Formula & Space group & System & experiment & Theory & Remark & Result \\
\hline
Ni1 O1 & R-3m & P_O, on 1 of 14 sublattice sites & undoped Ni1 O1 (R-3m): band gap 4.0 eV (powder, O K-edge x-ray emission and absorption) & SCAN & doubtful & theoretical maximum bandgap in the neighbourhood of the Fermi energy 1.222 eV \\
W2S3Se & P3m1 & - & - & HSE03 & - & theoretical maximum bandgap in the neighbourhood of the Fermi energy 1.178 eV; theoretical energy separation between the highest filled and lowest empty states 1.178 eV \\
C6 Si5 Sn1 & P3m1 & neutral Si_i, supercell of 48 atoms & - & HSE06 & doubtful: the moment doesn't fit the electron count, so bands are partly filled on this k-mesh & theoretical maximum bandgap in the neighbourhood of the Fermi energy 0.334 eV; theoretical energy separation between the highest filled and lowest empty states 0.000 eV; net spin magnetic moment per cell 1.499 Bohr magnetons; max. atomic spin moment ms 0.516 Bohr magnetons \\
Al12 As1 P9 Sb2 & Cm & neutral P_Al (site 8 of 8), supercell of 24 atoms & - & r2SCAN & - & theoretical maximum bandgap in the neighbourhood of the Fermi energy 0.209 eV; theoretical energy separation between the highest filled and lowest empty states 0.209 eV \\
α-cristobalite SiO2 & P4_12_12 & - & SiO2 (amorphous, fused silica): band gap 9.0 eV (298 K) & HSE06@PBE & - & theoretical maximum bandgap in the neighbourhood of the Fermi energy 7.403 eV; theoretical energy separation between the highest filled and lowest empty states 7.403 eV \\
thortveitite-type Y2Si2O7 & - & - & - & PBE & - & theoretical maximum bandgap in the neighbourhood of the Fermi energy 4.861 eV; theoretical energy separation between the highest filled and lowest empty states 4.861 eV \\
tetragonal LaOF & P4/nmm & neutral V_O, supercell of 24 atoms & - & PBEsol & - & theoretical maximum bandgap in the neighbourhood of the Fermi energy 3.541 eV; theoretical energy separation between the highest filled and lowest empty states 0.548 eV \\
Mo1 S3 Te1 W1 & P3m1 & Sb_W, on 1 of 4 sublattice sites & - & r2SCAN+D3(BJ) & - & theoretical maximum bandgap in the neighbourhood of the Fermi energy 0.253 eV; theoretical energy separation between the highest filled and lowest empty states 0.000 eV \\